DFT results

GFN1-xTB (tight binding) run on W (space group Im-3m), +0.5% uniaxial strain along [111] finished: volume per atom = 17.1 Å3/atom [experiment: unstrained W (Im-3m): volume 15.85 Å³/atom (diffraction)]
r2SCAN run on Zn2SnSiO6 (space group R3), +1.2% biaxial strain in the (11-20) plane finished: volume per atom = 9.9 Å3/atom
rVV10 run on GeSe2 (space group I-42d) (remark: doubtful: it relaxed to a cell whose proportions differ from the given one's by over 8%) finished: volume per atom = 27.9 Å3/atom
HSE06 run on orthorhombic ordered Cd0.4Hg0.6S0.6Se0.4 (space group Imm2, no. 44), -1.2% biaxial strain in the (001) plane finished: volume per atom = 26.9 Å3/atom
PET-MAD-S 1.6 (machine-learned potential) run on Ir2AuZn3 (space group P4/mmm) finished: volume per atom = 14.1 Å3/atom
rigid-ion Morse (force field) run on orthorhombic Sr2ZnO3 (space group Immm, no. 71) finished: volume per atom = 15.0 Å3/atom
vdW-DF3-opt1 run on tetragonal ordered Sn0.5Ge3.5C (space group I-4m2, no. 119), +2% biaxial strain in the (100) plane finished: volume per atom = 19.6 Å3/atom
BEEF-vdW run on MAX-phase Zr2InN, -0.75% uniaxial strain along [0001] finished: volume per atom = 17.7 Å3/atom
LDA run on LuGaB2O6 (space group R-3) finished: volume per atom = 9.7 Å3/atom
HSE06 run on tetragonal TlAgSe (space group P4/nmm, no. 129) finished: volume per atom = 26.8 Å3/atom [experiment: TlAgSe (Pnma): volume 25.11 Å³/atom (diffraction)]
SevenNet-l3i5 (machine-learned potential) run on trigonal Cd2OS (space group P3m1, no. 156) finished: volume per atom = 21.3 Å3/atom
HSE06 run on tetragonal Y3Rh2Ag (space group P4/mmm, no. 123), -1.5% biaxial strain in the (001) plane finished: volume per atom = 21.1 Å3/atom
LAK run on InTe-II finished: volume per atom = 32.6 Å3/atom [experiment: volume 29.22 Å³/atom (diffraction)]
SOGGA run on orthorhombic CaAg4P2 (space group Cmmm, no. 65), at 10 GPa finished: volume per atom = 16.1 Å3/atom
r2SCAN run on trigonal CsLiTeCl6 (space group P312, no. 149) finished: volume per atom = 33.6 Å3/atom
PET-MAD-S 1.6 (machine-learned potential) run on GaAl2B2N5 (space group R3m) finished: volume per atom = 8.8 Å3/atom
r2SCAN run on orthorhombic Au3AsS4 (space group Pmn21, no. 31) finished: volume per atom = 25.6 Å3/atom
SevenNet-0 (machine-learned potential) run on rhombohedral K2FCl (space group R-3m, no. 166) finished: volume per atom = 25.8 Å3/atom
PBEsol run on antiperovskite Sc3BIn finished: volume per atom = 20.0 Å3/atom [experiment: volume 18.96 Å³/atom (diffraction)]
HSE06 run on trigonal Pb3Zr2HfO9 (space group P3m1, no. 156) finished: volume per atom = 14.6 Å3/atom
r2SCAN run on tetragonal ordered KAl0.5Ga0.5Se2 (space group I-4, no. 82) finished: volume per atom = 28.8 Å3/atom
MS0 run on trigonal Ta4W2Ru3 (space group P-3m1, no. 164) finished: volume per atom = 15.8 Å3/atom
PBEsol run on hexagonal AgCu2Al (space group P-6m2, no. 187) finished: volume per atom = 13.7 Å3/atom
r2SCAN run on monoclinic SnSe2O6 (space group P21/c, no. 14), +2.4% biaxial strain in the (100) plane finished: volume per atom = 15.5 Å3/atom